wurtzite GaN, constrained to the AlN lattice; MACE-MPA-0 (machine-learned potential); elastic constant C44: 78.87 GPa; Poisson's ratio (Hill): 0.318; polycrystalline longitudinal sound velocity: 7.339 km s⁻¹; transverse elastic wave velocity in the polycrystal: 3.790 km s⁻¹; Debye temperature derived from elastic moduli: 573.7 K [lab value: unstrained GaN (P63mc): Poisson's ratio = 0.18 (single crystal, 298 K), transverse speed of sound = 4.444 km/s (single crystal, average of measured single-crystal elastic constants), Debye temperature = 600 K (298 K); unstrained GaN (wurtzite, P63mc): C44 = 101 GPa, longitudinal speed of sound = 8 km/s]
wurtzite AlAs (P63mc); PBEsol; elastic constant C33: 146.7 GPa; elastic constant C44: 30.94 GPa
hexagonal GaTi₂ (P6₃/mmc, No. 194); r2SCAN; wavenumber of the lowest-lying optical phonon at the Brillouin zone centre (negative if imaginary): 112.4 cm^-1
tetragonal CoMn₃ (P4/mmm, No. 123); r2SCAN; net spin moment: 2.82 Bohr magnetons per atom
Mg3Pb3S4Se2 (Cm); WC; reciprocal of the direction-averaged inverse hole effective mass: 0.495 m₀
orthorhombic GaZn₂AgS₄ (Pmn2₁, No. 31); PET-OMAD-S (machine-learned potential); VRH shear modulus G: 27.46 GPa; aggregate Young's modulus Y (VRH): 73.18 GPa; Poisson's ratio (Hill): 0.332; polycrystalline longitudinal sound velocity: 4.921 km s⁻¹; transverse elastic wave velocity in the polycrystal: 2.466 km s⁻¹; Debye temperature derived from elastic moduli: 303.1 K
tetragonal Pt₆NiSi (P4/mmm, No. 123); PBEsol; lattice constant a: 3.851 Å; lattice constant c: 7.635 Å; density: 18.43 g/cm3; mean nearest-neighbour (NN) spacing: 2.707 Å
MnBiSbTe4, sheet, +3.6% biaxial strain in its plane; r²SCAN+rVV10; valence band maximum below the vacuum level: 5.10 eV
Ni4GeSi3 (R3), -1% biaxial strain in the (0001) plane; PBE; lattice constant a: 6.374 Å; lattice constant c: 8.108 Å; density: 6.839 g/cm3; mean nearest-neighbour (NN) spacing: 2.380 Å; shortest Ge–neighbor distance in the first coordination shell: 2.476 Å; maximum first-shell bond length around germanium: 2.482 Å
monoclinic SnSiO₄ (C2, No. 5), +1.5% strain applied along the [010] axis; PBE; electron effective mass: 0.64 m₀
trigonal Mo₂WN₃ (P3̄m1, No. 164), (0001) biaxial strain, ε = +1.6%; PET-MAD-S 1.6 (machine-learned potential); average volume per atom: 10.2 Å3/atom
Al5BN6 (R3), +1% biaxial strain in the (0001) plane, other dimensions held; PBE0@PBE; computed direct gap E_g,dir: 6.209 eV
bcc V; LDA; incompressibility: 210 GPa [lab value: bulk modulus = 162 GPa]
CaTiMoO6 (P312); PBE; average volume per atom: 13.0 Å3/atom
CsKGe2Cl6 (P4/mmm), at 1.5 GPa; HSE06@PBE; computed direct gap E_g,dir: 0.752 eV
orthorhombic SnHfO₄ (Cmmm, No. 65), +1.2% strain applied along the [001] axis; PBEsol; E_strain: 1.790 meV/atom; uniaxial stress σ (positive in tension): 3.999 GPa